Task: estimate the r2SCAN0 result for zincblende AlN.
Answer: calculated band gap Eg 5.71 eV
As measured, AlN (F-43m) has a band gap of 5.34 eV (zincblende).

Q: What does rSCAN give for hexagonal MoP?
A: The volume per atom is 14.4 Å³ per atom.
In experiments on MoP (P-6m2), the volume is 14.35 Å³/atom (diffraction).